First-principles data

1. caesium sulfide (Cs₂S) (Fm3̄m): r²SCAN atomic volume 45.3 Å^3/atom [experiment: Cs2S (Pnma): volume 39.93 Å³/atom (diffraction)]
2. NiPtO₂ (P6₃/mmc): r²SCAN largest atomic magnetic moment 1.13 μ_B, magnetisation μ_0M 0.30 T, magnitude of the spin polarization at the Fermi level 82 %, energy by which FM order is favored over the best competing order 20.3 meV per magnetic atom
3. cesium hexafluorobismuthate (CsBiF₆) (F4̄3m): r²SCAN calculated density 3.75 g cm⁻³, signed distance to the hull of all other phases (positive above) 55 meV/atom, cohesive energy 3.39 eV per atom
4. Li₃BeF₅ (P4̄2₁m): r²SCAN atomic volume 9.2 Å^3/atom
5. N3I (P21/m): r²SCAN net magnetic moment μ 0.00 μB/atom
6. Mn(SO₄)F (C2/c): r²SCAN formation energy from the elements -1.85 eV per atom
7. Cs₂BaCl₄ (I4̄2d): r2SCAN+rVV10 calculated direct band gap 5.75 eV
8. CsMnCoAs₂ (P4/mmm): r²SCAN net magnetic moment μ 0.00 μB/atom
9. Hf₃Ta₃Ga₂B (P6̄2m), NSP calculation: r²SCAN bulk modulus B 168 GPa
10. CuFe₄S₄ (Pmmn): r2SCAN+rVV10 largest atomic magnetic moment 3.00 μ_B, magnetisation μ_0M 0.00 T, energy by which FM order is favored over the best competing order -184 meV per magnetic atom
11. LiNi₂CrO₄ (P1̄), element: Ni: PBEsol+U+V average Hubbard interaction ⟨U⟩ by the linear-response (LR) method 7.57 eV, mean linear-response V (metal–ligand) 0.72 eV, PBEsol+U+V d-orbital weight at the VBM 17 %
12. ordered K₁.₆Na₀.₄O (I4/m), NSP calculation: r²SCAN calculated density 2.44 g cm⁻³, cohesive energy 2.72 eV per atom
13. lead(IV) sulfide (PbS₂) (I4/mcm): r²SCAN atomic volume 23.8 Å^3/atom
14. Ra3Fe4CrO12 (C2): r2SCAN+U net magnetic moment μ 0.00 μB/atom
15. TaI₃Br₂ (P1̄): r2SCAN+rVV10 calculated density 5.52 g cm⁻³, signed distance to the hull of all other phases (positive above) 9 meV/atom, cohesive energy 3.34 eV per atom
16. K₂CuNiCl₆ (P2₁/c): a study of an altermagnet's splitting in HSE06 (with r2SCAN+rVV10's k-mesh correction) (remark: from a coarse k-mesh) average altermagnetic splitting ⟨ΔE⟩ from HSE06 0.026 eV
17. A15 Nb₃Bi: r²SCAN calculated density 10.56 g cm⁻³, signed distance to the hull of all other phases (positive above) -23 meV/atom, cohesive energy 5.44 eV per atom, Fermi-level density of states 0.31 per eV per atom
18. As₂TeSe₂ (Cm): HSE06+D3 atomic volume 25.4 Å^3/atom
19. LiMnRuO₄ (Imma): r2SCAN+U net magnetic moment μ 0.29 μB/atom
20. RbLuSe₂ (R3̄m): r2SCAN+rVV10 formation energy from the elements -1.97 eV per atom
21. RbAuSe₂ (P4/mbm): r2SCAN+rVV10 elastic shear modulus 14 GPa, Young modulus 36 GPa
22. PbMnI₄ (P2/m): r2SCAN+U+rVV10 calculated direct band gap 3.00 eV
23. Cr2BeP (P21/m), no spin: r²SCAN bulk modulus B 224 GPa
24. LiSrSb (P-62m): PBE calculated density 4.19 g cm⁻³, signed distance to the hull of all other phases (positive above) 27 meV/atom, cohesive energy 2.91 eV per atom